First-principles data

AsCa3Sb (Pm-3m), uniaxially strained by +1.2% along [110]; PBE0; calculated electronic band gap 1.59 eV
Hf2Li6O7 (C2/c); DFT (PBE); formation enthalpy -2.67 eV/atom
L12 Ir3Ta (Pm-3m); DFT (PBEsol); crystallographic density Dx 21.45 g/cm³; mean NN distance 2.747 Å; lattice constant a 3.885 Å; average nearest-neighbor distance at the 12-coordinate Ir site 2.747 Å [experimental value: density 20.6 g/cm³ (approximate), a = 3.889 Å (diffraction)]
Sb2SnTe4, ultrathin sheet, -1.5% equibiaxial in-plane strain; DFT-LDA; calculated electronic band gap 0.69 eV
Ge3Si (P3m1), (0001) biaxial strain, ε = -1.5%; r2SCAN meta-GGA; (0001) out-of-plane strain 0.441 %
C3Nb2Si3Sn2 (R3m); DFT-LDA; formation enthalpy 0.37 eV/atom
Cr3Si (Fm-3m); DFT-LDA (remark: doubtful); net magnetization 0.29 μB per atom
BiNbO4 (bismuth niobate) (Cmmm); r2SCAN meta-GGA; crystallographic density Dx 7.161 g/cm³; mean NN distance 2.040 Å; lattice constant a 7.180 Å; length of lattice vector b 7.290 Å; c lattice constant 3.242 Å; average nearest-neighbor distance at the 6-coordinate Nb site 2.017 Å [experimental value: BiNbO4 (phase not stated): density 7.297 g/cm³ (from XRD lattice parameters)]